Computed values

| Compound | Space group | Functional | Result | measured |
|---|---|---|---|---|
| rhombohedral GeSb<sub>2</sub>Se<sub>3</sub>S | R3m | r2SCAN+rVV10 | wavenumber of the softest optical phonon -22 1/cm; highest Γ-point phonon frequency including LO–TO splitting 261 1/cm | - |
| hexagonal BN | P6<sub>3</sub>mc | HSE06 | calculated minimum direct band gap 5.37 eV | BN (hexagonal (layered), P63/mmc): smallest direct gap = 6.42 eV (film, 300 K, photocurrent excitation spectroscopy) |
| orthorhombic NbPdGe | Pnma | r²SCAN | volume per atom 15.9 Å³/atom | - |
| tetragonal Pr<sub>2</sub>BiN | P4/nmm | r2SCAN+rVV10 | formation energy -1.40 eV per atom | - |
| rhombohedral GaCrF<sub>6</sub> | R-3 | r2SCAN+U | magnetization M 0.38 Bohr magnetons per atom | - |
| monoclinic K<sub>2</sub>Ti<sub>4</sub>O<sub>9</sub> | C2/m | HSE06 | calculated energy gap 4.82 eV | band gap = 3.54 eV (optical absorption edge) |
| hexagonal HfOsAs | P-62m | a learned potential, harmonic, on a structure that the potential relaxed and DFT didn't | MLIP-predicted lowest ω<sub>opt</sub>(Γ) (< 0 if imaginary) 16 1/cm; ω<sub>max</sub>(Γ) (MLIP, no LO-TO splitting) 264 1/cm; lowest vibrational wavenumber among modes that double the unit cell (machine-learned force field, negative when imaginary) -28 1/cm; largest imaginary phonon frequency from a machine-learning potential (given as negative, 0 if none) -28 1/cm; phonon ω<sub>max</sub> (MLIP) 278 1/cm | - |
| anti-Ruddlesden-Popper Ba<sub>4</sub>Sb<sub>2</sub>O | I4/mmm | r2SCAN+rVV10 | volume per atom 35.9 Å³/atom | volume = 33.55 Å³/atom (diffraction) |
| rhombohedral ScCl<sub>3</sub> | R-3 | r2SCAN+rVV10 | maximum phonon frequency ω<sub>max</sub> at the Gamma point (no NAC) 358 1/cm; phonon frequency ω of the strongest Raman-active mode with 120 < ω < 400 cm⁻¹ 277 1/cm; differential Raman cross-section per unit volume of the most intense peak between 120 and 400 cm⁻¹ 201.3 10⁻⁹ per cm and steradian; combined scattering efficiency of all Raman peaks from 120 to 400 cm⁻¹ (longitudinal optical phonons omitted) 410.0 10⁻⁹ per cm and steradian; area of the dominant Raman band in the 120–400 cm⁻¹ window normalised to the whole-spectrum area 45 % | - |
| monoclinic Th<sub>2</sub>OsGe<sub>2</sub> | C2/m | r²SCAN | magnetization M 0.00 Bohr magnetons per atom | - |
| rhombohedral LiBa<sub>4</sub>Ta<sub>3</sub>O<sub>12</sub> | R3m | r²SCAN | magnetization M 0.00 Bohr magnetons per atom | - |
| hexagonal ZrIrSn | P-62m | r²SCAN | density ρ 11.54 g/cm^3; formation energy with respect to competing phases 18 meV/atom; E<sub>coh</sub> per atom 6.14 eV per atom; density of states at the Fermi energy 0.14 per eV per atom | - |
| monoclinic Ga<sub>12</sub>P<sub>10</sub>Se<sub>2</sub>S | P2<sub>1</sub> | r²SCAN | magnetization M 0.00 Bohr magnetons per atom | - |
| Ruddlesden–Popper NaYTiO<sub>4</sub> | P-42<sub>1</sub>m | r²SCAN | calculated minimum direct band gap 3.03 eV | - |
| trigonal Ca<sub>3</sub>CuCd<sub>5</sub> | P-3m1 | PBEsol | density ρ 6.00 g/cm^3; density of states at the Fermi energy 0.51 per eV per atom | - |
| trigonal Li<sub>2</sub>Ti<sub>4</sub>N<sub>5</sub> | P-3m1 | linear response in r2SCAN | electron-phonon mass enhancement parameter λ 0.98 | - |
| tetragonal CsRu<sub>2</sub>Sb<sub>2</sub> | I4/mmm | r²SCAN | flat-surface solar absorptance 58 %; Q<sub>LSP</sub> (−ε′/ε″) at 633 nm 0.00; 633 nm reflectivity 43 %; visible light transmittance of a film 10 nm thick 27 %; difference in %R between polarizations (λ = 633 nm) 1 points; imaginary part of the interband dielectric function averaged over 800–2500 nm 10.0 | - |
| orthorhombic LiMnCrO<sub>4</sub> | Imma | r2SCAN+U | maximum on-site magnetic moment 2.67 μB; volume magnetization μ<sub>0M</sub> 0.00 T; energy by which FM order is favored over the best competing order -4 meV per magnetic atom | - |
| orthorhombic Tc<sub>3</sub>BeAlSi<sub>4</sub> | Imm2 | r²SCAN | magnetization M 0.00 Bohr magnetons per atom | - |
| trigonal PbNb<sub>2</sub>CCl<sub>2</sub> | P-3m1 | r2SCAN+rVV10 | flat-surface solar absorptance 38 %; Q<sub>LSP</sub> (−ε′/ε″) at 633 nm 0.17; 633 nm reflectivity 48 % | - |
| orthorhombic ThAuSn | Imm2 | r²SCAN | density ρ 12.11 g/cm^3; formation energy with respect to competing phases 52 meV/atom; E<sub>coh</sub> per atom 4.91 eV per atom; density of states at the Fermi energy 0.35 per eV per atom | - |
| orthorhombic Sr<sub>2</sub>Ta<sub>2</sub>O<sub>7</sub> | Cmc2<sub>1</sub> | HSE06 | calculated minimum direct band gap 4.55 eV | Sr2Ta2O7 (Cmcm): band gap = 4.6 eV (powder) |
| tetragonal Na<sub>5</sub>As<sub>2</sub>H | P4mm | r2SCAN with independent particles and r2SCAN's gap, at long wavelengths | Δn(ω→0) in the IPA 0.135; zero-frequency IPA refractive index n(0) 2.54 | - |
| trigonal ZrNbBe<sub>2</sub>Si<sub>2</sub> | P-3m1 | a learned potential, on a structure that the potential relaxed and DFT didn't | mean atomic volume of the structure optimised with a machine-learned potential and not with DFT 13.53 Å³/atom; formation energy from a machine-learning potential on its own relaxed structure without DFT relaxation -0.593 eV per atom; MLIP energy above competing phases (MLIP-relaxed structure, no DFT relaxation) 30 meV/atom | - |